Simulation summary

Formula & Symmetry & System & observed & Method & Result \\
\hline
CH8N4O4S & P-1 & at 1.5 GPa & - & HSE06+D3(BJ) & calculated smallest valence-to-conduction band gap at the same k-point 7.059 eV; hole conductivity effective mass (directional harmonic mean) 4.769 m₀ \\
C$_{7}$H$_{9}$NO$_{2}$S & P1 & at 2 GPa & - & r²SCAN+D3(BJ) & calculated smallest valence-to-conduction band gap at the same k-point 4.166 eV \\
Ba$_{4}$PBiSe & I4mm & - & - & ωB97X & calculated smallest valence-to-conduction band gap at the same k-point 4.435 eV \\
WMo$_{2}$Se$_{4}$Te$_{2}$ & P3m1 & under uniaxial strain of +3.6% in the [11$\bar{2}$0] direction & - & N12-SX & calculated smallest valence-to-conduction band gap at the same k-point 0.878 eV \\
CH$_{4}$N$_{2}$Te & P2$_{1}$2$_{1}$2 & at 0.5 GPa & - & AK13 & calculated smallest valence-to-conduction band gap at the same k-point 2.744 eV \\
Sr4PBiS & I4mm & - & - & HSE06 & calculated smallest valence-to-conduction band gap at the same k-point 1.052 eV; hole conductivity effective mass (directional harmonic mean) 0.469 m₀ \\
Rb2BaCd2S4 & C2/m & on the lattice of Cs2BaCd2S4 & - & PBEsol+D3(BJ) & calculated smallest valence-to-conduction band gap at the same k-point 1.632 eV \\
rhombohedral Ba$_{2}$BiTaO$_{6}$ & - & - & Ba2BiTaO6 (R-3): band gap 3.2 eV (film, 40 nm, optical absorption) & revM11 & calculated smallest valence-to-conduction band gap at the same k-point 8.775 eV; median optical transition energy E$_{med}$ 14.05 eV \\